Computed values

When LaHgSbS in R-3m (-1.2% biaxial strain in the (0001) plane) is calculated with PET-OMat-S+D3(BJ) (machine-learned potential), the strain energy Es is 2.923 meV/atom and the avg. in-plane stress (+ = tension) is -1.419 GPa. When LiMoPO in Pmma (+1.2% biaxial strain in the (100) plane) is calculated with vdW-DF2, the D(E) averaged from about 0.2 eV below to about 0.2 eV above EF is 0.658 states/eV per atom. We ran r²SCAN on tetragonal NiRu2W in P4/mmm and found that its C13 is 260.1 GPa, its C33 is 440.4 GPa, its C44 is 210.2 GPa, its Poisson's ratio (Voigt–Reuss–Hill average) is 0.282, its longitudinal wave velocity of the polycrystalline aggregate is 6.156 km/s and its speed of sound (shear waves, polycrystal) is 3.393 km/s. When cubic Ba2MnO6Sr in Fm-3m is calculated with r²SCAN, the V/N is 15.1 A^3/atom. We ran v2-sregTM on tetragonal CCr3HfN3 in P4/mmm and found that its D(E) averaged from about 0.2 eV below to about 0.2 eV above EF is 0.265 states/eV per atom, its spin polarisation of the electronic states near the Fermi level is 29.13 % and its largest on-site spin moment is 2.721 Bohr magnetons. When tetragonal RuScZn5 in P4/mmm ((001) plane strained biaxially by -1.2%) is calculated with r²SCAN, the V/N is 16.5 A^3/atom. When orthorhombic Co2IrPtSi4 in Pmmm is calculated with GGA-PBEsol, the V/N is 12.2 A^3/atom. We ran r²SCAN on Ti8Fe6CoIr in I4/mmm (remark: doubtful) and found that its C13 is 67.18 GPa, its C33 is 291.2 GPa, its C44 is 81.75 GPa, its largest on-site spin moment is 1.416 Bohr magnetons, its Poisson's ratio (Voigt–Reuss–Hill average) is 0.229 and its longitudinal wave velocity of the polycrystalline aggregate is 5.779 km/s. When tetragonal AsBaCdF in P4/nmm is calculated with PBEsol+D3(BJ), the theoretical lowest direct bandgap is 0.858 eV. We ran r²SCAN on Pb2Sn3O8 in C2/m and found that its density is 7.310 g cm⁻³, its mean nearest-neighbour distance is 2.113 Å, its unit cell dimension a is 12.52 Å, its lattice parameter b is 6.362 Å, its unit-cell parameter c is 5.454 Å and its conventional-cell β is 110.0 deg. We ran HSE06 on Li2BaCrO4 in I-42m (spins up-up-down-down) and found that its theoretical E_gap is 3.60 eV. We ran GGA-PBEsol on tetragonal CeNi2P2 in I4/mmm and found that its D(E) averaged from about 0.2 eV below to about 0.2 eV above EF is 1.075 states/eV per atom. We ran HSE06+D3 on monoclinic As2C2F12N2Te4 in P21/c (at 2 GPa) and found that its CBM effective mass is 1.86 m0. We ran HSE06 on tetragonal Ba2CdH6 in I4/mmm (remark: doubtful: it includes the strain energy of another functional's geometry) and found that its E_form is -0.37 eV/atom. We ran rigid-ion Morse (force field) on CaIrO3-type aluminum(III) oxide (at 1.5 GPa) and found that its V/N is 8.1 A^3/atom. When Al2O3 (R-3c) at ambient pressure is measured, the volume is 8.53 Å³/atom (diffraction). We ran r²SCAN+rVV10 on monoclinic GeMnSe4 in C2/m (magnetic ordering: ferromagnetic) and found that its E_form is -0.44 eV/atom. When monoclinic CoPdSi2Zr in C2 is calculated with HSE06, the theoretical E_gap is 0.00 eV. When monoclinic Nb2Se6W in C2/m is calculated with HSE06+D3(BJ) (remark: doubtful), the D(E) averaged from about 0.2 eV below to about 0.2 eV above EF is 0.188 states/eV per atom. When tetragonal Fe3Pd3Pt2 in P-4m2 ((001) plane strained biaxially by +1.5%) is calculated with MACE-MPA-0 (machine-learned potential), the strain energy Es is 4.324 meV/atom and the avg. in-plane stress (+ = tension) is 3.069 GPa. We ran HSE06 on ScBi3Al2O9 in C2/m (on the lattice of ScBi3Fe2O9) and found that its theoretical E_gap is 2.60 eV. When monoclinic naphthalene in P21/c (at 0.5 GPa) is calculated with r²SCAN+D3(BJ), the CBM effective mass is 3.13 m0. When tetragonal GaIn2STe2 in P4mm (at 2 GPa) is calculated with rev-vdW-DF2, the reflectance R at λ = 589 nm is 40.21 %, the refractive index at 589 nm is 3.349, the k (589 nm) is 1.868, the refractive index at 193 nm is 0.891 and the k (193 nm) is 2.062. When Cu2CdSnSeTe3 in Cm (-2% uniaxial strain along [100]) is calculated with r²SCAN, the strain energy Es is 2.199 meV/atom and the applied uniaxial stress (σ > 0 for tension) is -1.202 GPa. We ran r²SCAN+rVV10 on trigonal Cl6MnNi in P-31m and found that its magnetization M is 0.62 μB/atom. When trigonal NiO6SSr in P312 is calculated with GGA-PBEsol, the hole effective mass mh* harmonically averaged over directions is 2.504 m0, the isotropic shear modulus μ (Hill approximation) is 62.96 GPa, the Hill-averaged Young's modulus is 162.2 GPa, the C11 is 268.9 GPa and the C12 is 103.1 GPa. We ran GGA-PBEsol on tetragonal Al2CrGe in I4/mmm (at 15 GPa) and found that its V/N is 12.8 A^3/atom. We ran vdW-DF-cx on rhombohedral Ga5N4Sb in R3m and found that its D(E) averaged from about 0.2 eV below to about 0.2 eV above EF is 0.135 states/eV per atom. When cubic Li2MgSn in F-43m is calculated with revTPSS, the V/N is 19.4 A^3/atom. When orthorhombic CN4Si2 in Aea2 (under uniaxial strain of -1% in the [010] direction) is calculated with HSE06, the unit cell dimension a is 5.524 Å, the lattice parameter b is 13.76 Å, the unit-cell parameter c is 4.870 Å, the density is 2.229 g cm⁻³, the mean nearest-neighbour distance is 1.485 Å and the shortest N–X distance (X in the first shell) is 1.196 Å. As measured, CN4Si2 (Aea2) has a = 5.44, b = 13.58, c = 4.81 Å (powder, diffraction, on the paper's own axes). We ran r²SCAN on orthorhombic Nb2PtZr in Ama2 (at 6 GPa) and found that its unit cell dimension a is 5.196 Å, its lattice parameter b is 7.377 Å, its unit-cell parameter c is 7.349 Å, its density is 11.13 g cm⁻³, its mean nearest-neighbour distance is 2.665 Å and its shortest Zr–X distance (X in the first shell) is 2.583 Å. When tetragonal Al2MnPt4V in P4mm is calculated with HSE06, the D(E) averaged from about 0.4 eV below to about 0.4 eV above EF is 0.236 states/eV per atom and the largest on-site spin moment is 4.247 Bohr magnetons. When cubic BiRhS in P213 (at 3 GPa) is calculated with GGA-PBEsol, the theoretical E_gap is 0.43 eV.